Within DFT-HSE06, ordered In0.5Al0.5TiSb2 (R3m) is found to have a maximum spin magnetic moment on a single atom of 1.280 μ_B.
Within DFT-HSE06, LiSrCuF6 (P312) (+2.25% [1-100] uniaxial strain) is found to have a maximum spin magnetic moment on a single atom of 1.313 μ_B, a strain energy per atom of 1.210 meV per atom and a uniaxial stress σ (positive in tension) of 1.295 GPa.
Within DFT-PBEsol, cubic MnZrF6 (Fm-3m) is found to have a maximum spin magnetic moment on a single atom of 4.362 μ_B.
Measurements on unstrained Ba2LaRuO6 (P-1) find an ordered moment of 1.96 μB (powder, for Ru, neutron diffraction). Ba2LaRuO6 (R-3) (+1.5% biaxial strain in the (0001) plane) was studied in LDA (VWN) (remark: not the ground state), where its maximum spin magnetic moment on a single atom equals 1.672 μ_B.
As measured, MoF3 (R-3c) has an ordered moment of 3 μB (rhombohedral VF3 type, for Mo, approximate, neutron diffraction). Within BLYP, MoF3 (R-3c) (remark: not the ground state) is found to have a maximum spin magnetic moment on a single atom of 2.478 μ_B.
Mn6SSe2Te3 (Pm) (on the lattice of Mg6SSe2Te3) was studied in HISS, where its maximum spin magnetic moment on a single atom equals 4.674 μ_B.
Within rVV10, α-AuO2F6 (4 GPa) is found to have a maximum spin magnetic moment on a single atom of 0.317 μ_B.
AgCuF6 (R-3) was studied in TASK, where its maximum spin magnetic moment on a single atom equals 0.957 μ_B.
La2FeAlO6 (I4/m) (+1.5% biaxial strain in the (001) plane) was studied in PBEsol+U (remark: not the ground state), where its maximum spin magnetic moment on a single atom equals 4.258 μ_B.
Within mBEEF, KVCl3 (P6_3/mmc) (remark: not the ground state) is found to have a maximum spin magnetic moment on a single atom of 2.684 μ_B.
Within optB88-vdW, Ca2NiN2 (I4/mmm) is found to have a maximum spin magnetic moment on a single atom of 0.888 μ_B.
Within r²SCAN+D3(BJ), MgVI4 (R-3m) (+3.6% [11-20] uniaxial strain) is found to have a maximum spin magnetic moment on a single atom of 2.824 μ_B, a strain energy per atom of 6.347 meV per atom and a uniaxial stress σ (positive in tension) of 1.657 GPa.
Within DFT-HSE06, ordered MnS0.5Te0.5 (Pmn2_1) (1.5 GPa) is found to have a maximum spin magnetic moment on a single atom of 4.541 μ_B.
Within HISS, SrNiP (P-6m2) (with the lattice vectors of SrPtP) (remark: doubtful) is found to have a maximum spin magnetic moment on a single atom of 0.176 μ_B.
Within DFT-PBEsol, Sr2MnSnO6 (I4/m) (+1.2% biaxial strain parallel to (001)) is found to have a maximum spin magnetic moment on a single atom of 2.504 μ_B, a strain energy per atom of 3.201 meV per atom and an average in-plane stress (tensile positive) of 3.514 GPa.
Within r²SCAN+D3(BJ)+SOC, CaMgVI6 (P312) is found to have a maximum spin magnetic moment on a single atom of 2.658 μ_B and a maximum absolute site-resolved orbital moment m_orb of 0.016 μ_B.